Task: estimate the vdW-DF2 result for Fe2AlGe [I4/mmm, no. 139].
Answer: net magnetic moment μ 0.02 μB per atom

Task: estimate the DFT-PBEsol result for BaCo2Si [P6_3/mmc, no. 194].
Answer: net magnetic moment μ 0.36 μB per atom

Task: estimate the TASK result for Mn4NiAl5 [P4/mmm].
Answer: net magnetic moment μ 1.26 μB per atom
Experiment gives Ni0.2Mn0.8Al (alloy, Pm-3m) a saturation moment per atom of 0.62 μB (4 K, vibrating sample magnetometry).

Task: estimate the DFT-PBEsol result for HfTa2Fe3 [P4/mmm, no. 123].
Answer: net magnetic moment μ 0.31 μB per atom

Q: What does DFT-PBEsol give for NbMnAl [P63/mmc] (spins ferromagnetic)?
A: The net magnetic moment μ is 0.66 μB per atom.

Task: estimate the DFT-PBEsol result for LiSc2OsO6 [P2_1/c, no. 14].
Answer: net magnetic moment μ 0.30 μB per atom

Q: What does DFT (LDA) give for FeRu3 [I4/mmm, no. 139]?
A: The net magnetic moment μ is 0.00 μB per atom.

Q: What does optB86b-vdW give for Sr3NbFe2S9 [P-3m1, no. 164]?
A: The net magnetic moment μ is 0.42 μB per atom.

Task: estimate the MVS result for IrCo2PtSi4 [Pmmm].
Answer: net magnetic moment μ 0.22 μB per atom

Q: What does DFT (r2SCAN) give for MnLi4Au [Cmmm, no. 65] (remark: not the ground state)?
A: The net magnetic moment μ is 0.00 μB per atom.

Task: estimate the HSE12s result for Fe6GaIn [P4/mmm] (on the lattice of Fe6GaAl).
Answer: net magnetic moment μ 2.21 μB per atom

Task: estimate the LDA (VWN) result for GdPd2Si2 [I4/mmm].
Answer: net magnetic moment μ 1.40 μB per atom

Task: estimate the DFT-PBEsol result for U2CoPtPb [Pmc2_1, no. 26].
Answer: net magnetic moment μ 0.51 μB per atom

Q: What does hybrid DFT (HSE06) give for Hf3CrSe8 [P-3m1, no. 164]?
A: The net magnetic moment μ is 0.25 μB per atom.

Q: What does DFT-PBEsol give for Co2Pt [Cmcm, no. 63] (↑↓↑↓ spin order)?
A: The net magnetic moment μ is 0.00 μB per atom.

Q: What does DFT (r2SCAN) give for layered LiCrO2 [R-3m] (-0.8% uniaxial strain along [0001]) (remark: not the ground state)?
A: The net magnetic moment μ is 0.75 μB per atom.